formula, symmetry, case, theory, result, experiment
monoclinic As4Cu6K3Na3, "Cm, #8", "(001) biaxial strain, ε = -1.5%", PBEsol, lattice parameter a 13.59 Å; b lattice parameter 5.371 Å; c-axis lattice parameter 9.571 Å; D_calc 4.216 g cm⁻³; average nearest-neighbour interatomic distance 2.672 Å; shortest bond length from Na to its first coordination sphere 3.109 Å, -
HgIn, R-3m, -2.25% biaxial strain in the (0001) plane, PBE, lattice parameter a 3.600 Å; c-axis lattice parameter 14.41 Å; D_calc 9.714 g cm⁻³; average nearest-neighbour interatomic distance 3.177 Å; shortest bond length from In to its first coordination sphere 3.177 Å; maximum first-shell bond length around indium 3.177 Å, "unstrained HgIn (R-3m): a = 3.592, c = 13.072 Å (diffraction)"
tetragonal CCOC (Ca2CuO2Cl2), "I4/mmm, #139", "(001) biaxial strain, ε = -1.2%", PBEsol, lattice parameter a 3.784 Å; c-axis lattice parameter 15.18 Å; D_calc 3.769 g cm⁻³; average nearest-neighbour interatomic distance 2.302 Å; shortest bond length from O to its first coordination sphere 1.892 Å; maximum first-shell bond length around oxygen 1.892 Å, "unstrained Ca2CuO2Cl2 (K2NiF4 type, I4/mmm): a = 3.866, c = 14.975 Å (X-ray diffraction)"
rhombohedral BiO3Ru, "R3m, #160", -, r2SCAN, lattice parameter a 5.742 Å; c-axis lattice parameter 6.903 Å; D_calc 9.049 g cm⁻³; average nearest-neighbour interatomic distance 2.054 Å, -